Computed values

Formula; Space group; System; Theory; Remark; Result; experiment
rutile-type ruthenium dioxide; -; -3.6% biaxial strain in the (001) plane, other dimensions held; PBE; -; DOS within ~0.2 eV of EF 0.493 states/eV per atom; -
MnP-type nickel monosilicide; -; at 4.5 GPa; PBEsol; -; DOS within ~0.2 eV of EF 0.245 states/eV per atom; -
BaCaNI; Pmm2; -; PBE; -; "DOS within ~0.2 eV of EF 0.102 states/eV per atom; Fermi-surface average of vF 2.687 10⁵ m/s"; -
rutile-type palladium(II) fluoride; -; -; PBE; doubtful: the cells may be in different spin or electronic states, so their differences needn't come from the stated change; DOS within ~0.2 eV of EF 0.768 states/eV per atom; -
beta-FeB; Pnma; spins ferromagnetic; revPBE; -; "DOS within ~0.2 eV of EF 0.838 states/eV per atom; near-EF spin polarization -52.15 %; maximum spin magnetic moment on a single atom 1.445 μ_B"; FeB (Pnma): ordered moment = 1.1 μB (for Fe, 4 K, magnetisation)
Sc2CuO3S; P-6m2, no. 187; -; r2SCAN; -; DOS within ~0.2 eV of EF 0.308 states/eV per atom; -
FeB-type YNi; Pnma, no. 62; at 5 GPa; LDA; -; DOS within ~0.2 eV of EF 0.708 states/eV per atom; -
Fe2AlB2 MAB phase; -; -; PBEsol; -; "DOS within ~0.2 eV of EF 0.477 states/eV per atom; near-EF spin polarization -12.02 %; maximum spin magnetic moment on a single atom 1.249 μ_B"; ordered moment = 1.22 μB (for Fe, 5 K, SQUID saturation magnetization per Fe atom)
beta′-ZnAg; Pm-3m; -; PBE; -; "DOS within ~0.2 eV of EF 0.250 states/eV per atom; Fermi-surface average of vF 14.02 10⁵ m/s; VRH shear modulus G 22.91 GPa; modulus of elasticity (Hill average) 63.49 GPa; elastic modulus C11 99.09 GPa; elastic modulus C12 89.19 GPa"; C11 = 101.9 GPa (ultrasonic pulse-echo data of Matsuo 1980)
IrPdNiSi6; Imm2; -; PBEsol; -; DOS within ~0.2 eV of EF 0.190 states/eV per atom; -
ZrTa3Si4; Pmm2; -; LDA; -; DOS within ~0.2 eV of EF 0.445 states/eV per atom; -
Ni2CuSn; F-43m; at 2 GPa; PBEsol; -; "DOS within ~0.2 eV of EF 0.554 states/eV per atom; Fermi-surface average of vF 6.137 10⁵ m/s"; -
W2Mo5; C2/m, no. 12; -1.5% uniaxial strain along [001]; WC; -; "DOS within ~0.2 eV of EF 0.566 states/eV per atom; energy difference ΔE with respect to the unstrained lattice 3.730 meV per atom; σ (uniaxial, tension positive) -5.247 GPa"; -
Hg2O (mercury(I) oxide); Pn-3m, no. 224; -; r2SCAN; doubtful; DOS within ~0.2 eV of EF 0.262 states/eV per atom; -
LiMg2Ag; Fm-3m; -; r2SCAN+D3(BJ); -; "DOS within ~0.2 eV of EF 0.315 states/eV per atom; Fermi-surface average of vF 11.06 10⁵ m/s; VRH shear modulus G 30.93 GPa; modulus of elasticity (Hill average) 77.33 GPa; elastic modulus C11 72.32 GPa; elastic modulus C12 41.20 GPa"; -
ordered PdSi0.25Ge0.75; Pm, no. 6; -; LDA; -; DOS within ~0.2 eV of EF 0.240 states/eV per atom; -
ordered InP0.25As0.25Sb0.5; R3m, no. 160; -1% biaxial strain in the (0001) plane; PBE; doubtful; DOS within ~0.2 eV of EF 0.048 states/eV per atom; -
LuPdIn; P-62m, no. 189; +2% biaxial strain in the (0001) plane, other dimensions held; PBEsol; -; "DOS within ~0.2 eV of EF 0.642 states/eV per atom; average in-plane stress (tensile positive) 4.396 GPa"; -
BaSnN3; Pm-3m; at 1.5 GPa; PW91; -; DOS within ~0.2 eV of EF 1.181 states/eV per atom; -
PtNbS2Se2; P3m1, no. 156; -; PBE+D3(BJ); -; DOS within ~0.2 eV of EF 0.617 states/eV per atom; -
Ga2Al2N2AsP; P2; +0.5% biaxial strain in the (001) plane; r2SCAN; doubtful; DOS within ~0.2 eV of EF 0.060 states/eV per atom; -
ordered HfGe0.5Si0.5Te; P-4m2, no. 115; +2% biaxial strain in the (001) plane; PBEsol; doubtful; "DOS within ~0.2 eV of EF 0.236 states/eV per atom; energy difference ΔE with respect to the unstrained lattice 2.602 meV per atom; average in-plane stress (tensile positive) -0.422 GPa"; -
Ti2CN; R-3m, no. 166; -; LDA; -; DOS within ~0.2 eV of EF 0.344 states/eV per atom; -
SiSn; P63/mmc; -; PBEsol; -; "DOS within ~0.2 eV of EF 0.517 states/eV per atom; Fermi-surface average of vF 10.60 10⁵ m/s; relative energy vs. the I-4m2 polymorph 42.02 meV per atom"; -
RuCo; R-3m, no. 166; -; PBEsol; not the ground state; "DOS within ~0.2 eV of EF 1.394 states/eV per atom; Fermi-surface average of vF 4.039 10⁵ m/s"; -
NbRu; P4/mmm, no. 123; at 12 GPa; PBE; -; "DOS within ~0.2 eV of EF 1.144 states/eV per atom; Fermi-surface average of vF 4.724 10⁵ m/s"; -
Mn3FeSi4; R3, no. 146; -; r2SCAN; -; DOS within ~0.2 eV of EF 0.949 states/eV per atom; -
ZrWN2; P-6m2, no. 187; -; PBE; -; "DOS within ~0.2 eV of EF 0.392 states/eV per atom; Fermi-surface average of vF 6.187 10⁵ m/s"; -
MoSnTe4; P3m1, no. 156; -; r2SCAN; -; DOS within ~0.2 eV of EF 0.714 states/eV per atom; -
ordered Hf0.75Ti0.25B; Cmmm, no. 65; at 6 GPa; r2SCAN; -; DOS within ~0.2 eV of EF 0.480 states/eV per atom; -
MnPtCo2; P4mm, no. 99; -; PBE; -; "DOS within ~0.2 eV of EF 1.167 states/eV per atom; near-EF spin polarization -16.93 %; maximum spin magnetic moment on a single atom 3.265 μ_B"; -
TiSnSe4; -; freestanding sheet; LDA; doubtful; DOS within ~0.2 eV of EF 0.223 states/eV per atom; -